* SbNi3O6 (space group R3): r2SCAN largest atomic spin magnetic moment 1.640 μ_B
* KNi4Sn2 (space group I4/mcm): PBE largest atomic spin magnetic moment 0.000 μ_B
* Eu2Ag8As (space group Amm2): PBE+U largest atomic spin magnetic moment 6.740 μ_B
* Ca3RhCrO6 (space group R-3c): r2SCAN largest atomic spin magnetic moment 2.870 μ_B
* NaMnAs (space group P4/nmm), strained +4.5% in shear between [110] and [001]: PBE largest atomic spin magnetic moment 3.428 μ_B, strain energy 2.897 meV per atom, shear stress σs 1.038 GPa; vs measured: unstrained NaMnAs (PbFCl type, P4/nmm): ordered moment = 4.01 μB (for Mn, extrapolated to 0 K)
* Ti3ReS5Se3 (space group P3m1), same cell size and shape as Mo3ReS5Se3: HSE06 largest atomic spin magnetic moment 0.460 μ_B
* Cr3Co3B (space group Fd-3m): PBE largest atomic spin magnetic moment 0.000 μ_B
* Pb2TiTaO6 (space group P4/mmm), ε_[110] = +0.8%, uniaxial: LDA (remark: doubtful) largest atomic spin magnetic moment 0.000 μ_B
* Rb4VS4 (space group P-43m): HSE06 (remark: doubtful: the run may have ended in a false, metastable or unconverged electronic or spin state) largest atomic spin magnetic moment 1.208 μ_B
* TiZr2Se6 (space group Immm): HSE06 largest atomic spin magnetic moment 0.910 μ_B
* MnP-type FeP, under biaxial strain of +3% in the (010) plane, other dimensions fixed: WC largest atomic spin magnetic moment 0.653 μ_B; vs measured: unstrained FeP (orthorhombic MnP-type, Pnma): ordered moment = 0.4 μB (for Fe, neutron powder diffraction)
* MnSe (space group I-4m2), -2.4% biaxial strain in the (110) plane: WC largest atomic spin magnetic moment 3.884 μ_B, strain energy 3.221 meV per atom, average in-plane stress (tensile positive) -0.827 GPa
* LaPrCl6 (space group P-6), +0.8% biaxial strain in the (0001) plane: PBEsol largest atomic spin magnetic moment 1.914 μ_B, strain energy 0.296 meV per atom, average in-plane stress (tensile positive) 0.340 GPa
* FeGeSi (space group Ima2), ferromagnetic (110) planes stacked antiferromagnetically: PBEsol largest atomic spin magnetic moment 0.000 μ_B, E − EFM (reference started ferromagnetic) 71.04 meV per Fe atom
* Li3CuNi4O8 (space group C2/m): r2SCAN largest atomic spin magnetic moment 1.520 μ_B
* Li5Cu2Ni5O12 (space group C2): PBE+U largest atomic spin magnetic moment 1.740 μ_B
* RbVF6 (space group P4_2/mcm): PBE+U largest atomic spin magnetic moment 0.000 μ_B
* CdCoF4 (space group Cmmm): HSE06 largest atomic spin magnetic moment 2.785 μ_B
* TiV2NbO8 (space group Cmmm), under biaxial strain of +2.4% in the (100) plane, other dimensions fixed: HSE06 largest atomic spin magnetic moment 1.190 μ_B
* Y2CrSbO7 (space group Imma): PBE+U largest atomic spin magnetic moment 2.960 μ_B
* FeCl2 (space group C2/m), same cell size and shape as MnCl2: r2SCAN largest atomic spin magnetic moment 3.611 μ_B; vs measured: unstrained FeCl2 (hexagonal, R-3m): ordered moment = 4.4 μB (for Fe, neutron diffraction)
* MgNi3C2 (space group P6_422): PBE largest atomic spin magnetic moment 0.000 μ_B
* PtFeRu2O6 (space group Cmmm): PBE+U largest atomic spin magnetic moment 3.750 μ_B
* VCuCl2F (space group C2/m), pressure: 6 GPa: optB88-vdW+U largest atomic spin magnetic moment 2.636 μ_B
* TiNbMn4 (space group P-3m1): PBE largest atomic spin magnetic moment 0.940 μ_B
* FeCoAs2O8 (space group C2): PBE+U largest atomic spin magnetic moment 4.290 μ_B
* GeVS2Se2, isolated sheet, same cell size and shape as TiVS2Se2: PBEsol (remark: doubtful) largest atomic spin magnetic moment 0.377 μ_B
* Ni4Ga2AlB2 (space group P4/mmm): PBE largest atomic spin magnetic moment 0.000 μ_B
* HfTi2VO8 (space group Pmmm): PBEsol largest atomic spin magnetic moment 0.989 μ_B
* BaCrO2 (space group P4/mmm): PBE+U largest atomic spin magnetic moment 3.468 μ_B
* Sr3AuVO6 (space group R-3c): PBE+U largest atomic spin magnetic moment 0.000 μ_B
* MgCoBO4 (space group Ccc2): PBE+U largest atomic spin magnetic moment 2.920 μ_B